crystal; space group; case; method; remark; result; measured
ordered ZrSi₀.₅Ge₀.₅(010) surface; Pmn2₁, #31; 21.0 Å thick film; GGA-PBEsol; -; surface energy 2.3 J/m²; -
ordered Ta₀.₇₅Nb₀.₂₅N; Cmm2, #35; -; GGA-PBE; doubtful; "shear modulus (Hill average) 238.4 GPa; Young's modulus (Hill average) 576.9 GPa; Poisson's ratio (Hill average) 0.210"; -
ordered Si₀.₁₂₅Ge₀.₈₇₅; P4̄3m, #215; -; GGA-PBE; -; "density 4.757 g/cm³; mean distance to the nearest neighbour 2.462 Å; lattice constant a 5.721 Å; mean distance from Ge to its 4 nearest neighbours 2.482 Å; mean distance from Si to its 4 nearest neighbours 2.446 Å"; -
In₄Ga₃AlN₈; P3m1, #156; neutral In vacancy (VIn) (site 2 of 4), 48 atoms per supercell; r²SCAN; -; "mean outward shift of the defect site's first shell of neighbours 0.101 Å; largest shift of a host atom 0.137 Å"; -
NbMo; Cmmm; (010) surface, 13.6 Å film; GGA-PBE; -; density of states within about 0.2 eV of the Fermi level 0.790 states/eV per atom; -
ordered Si₀.₅Sn₀.₃₇₅Ge₀.₁₂₅; P4̄3m, #215; -; PET-OMAD-S (machine-learned potential); -; "longitudinal speed of sound in a polycrystal 4.852 km/s; transverse speed of sound in a polycrystal 2.689 km/s; elastic Debye temperature 303.4 K"; -
cubic gallium(III) antimonide(110) surface; -; 8.6 Å thick film; r²SCAN; doubtful: it includes the strain energy of another functional's geometry; surface energy 0.6 J/m²; -
WMo3; Immm; (010) surface, 8.9 Å film; r²SCAN; doubtful: it includes the strain energy of another functional's geometry; surface energy 3.1 J/m²; -
rock-salt ZrN; Fm-3m; (110) surface, 9.8 Å film; LDA+SOC; -; density of states within about 0.2 eV of the Fermi level 0.370 states/eV per atom; -
MoPI; P63mc; -; r2SCAN+D3(BJ); -; volume 21 Å³ per atom; -
PbSi₄Ge₅; I4̄m2, #119; As atom occupying a Ge lattice site (AsGe) (site 1 of 3), 1 out of 25; GGA-PBE; -; "lattice constant a 4.055 Å; lattice constant c 29.10 Å; mean distance from the doped site to its 4 nearest neighbours 2.490 Å; change in volume per atom 0.221 %"; -
magnesium germanium nitride(112̄0) surface; P3m1, #156; 8.0 Å thick film; GGA-PBEsol; -; electron affinity 4.2 eV; -
face-centered cubic gold; -; -; GGA-PBE; -; volume 18 Å³ per atom; volume = 16.88 Å³/atom (293 K, diffraction)
Mg3PAs; Pm; Al substituting for Mg (site 2 of 3), 1 in 18; SCAN; -; "computed widest gap near the Fermi level 1.495 eV; computed gap between filled and empty levels 0.000 eV"; -
CsCl-type MgRh; Pm3̄m, #221; -; DFT-LDA; -; density of states within about 0.4 eV of the Fermi level 0.712 states/eV per atom; -
NiPS4; C2/m; -; r2SCAN+rVV10; -; "density of states within about 0.4 eV of the Fermi level 0.274 states/eV per atom; spin polarisation near the Fermi level 87.37 %; largest spin moment on one atom 0.886 μB"; -
SiGe3N4O2; P1; Se substituting for N (site 2 of 4), 1 in 12; GGA-PBE; -; "lattice constant a 5.183 Å; lattice constant b 5.648 Å; lattice constant c 5.503 Å; mean distance from the doped site to its 3 nearest neighbours 2.398 Å; change in volume per atom 4.003 %"; -
Ru₂ZnSi; P4/mmm, #123; -; RPBE; -; "density of states within about 0.2 eV of the Fermi level 0.885 states/eV per atom; mean Fermi velocity 3.870 10⁵ m/s"; -
CoFe; Pm-3m; (110) surface, 11.9 Å film; DFT-LDA; doubtful: it includes the strain energy of another functional's geometry; surface energy 3.1 J/m²; -
NiAs-type AuSn(101̄0) surface; -; 3.8 Å thick film; GGA-PBEsol; -; density of states within about 0.2 eV of the Fermi level 0.649 states/eV per atom; -
MnZn(110) surface; Pm3̄m, #221; 12.7 Å thick film; WC; not the ground state; net moment 1.6 μB per atom; -
InAl₄P₃As₂(010) surface; Cm, #8; 6.0 Å thick film; PBE+D3(BJ); -; electron affinity 4.9 eV; -
Ta2VC3; Immm; (001) surface, 13.7 Å film; GGA-PBE; -; density of states within about 0.2 eV of the Fermi level 0.584 states/eV per atom; -
sphalerite-type cadmium(II) telluride(110) surface; -; 4.7 Å thick film; GGA-PBE; -; "mean distance to the nearest neighbour 2.774 Å; distance between the film's outermost nuclei 2.830 Å; shortest distance between two atoms 2.774 Å"; -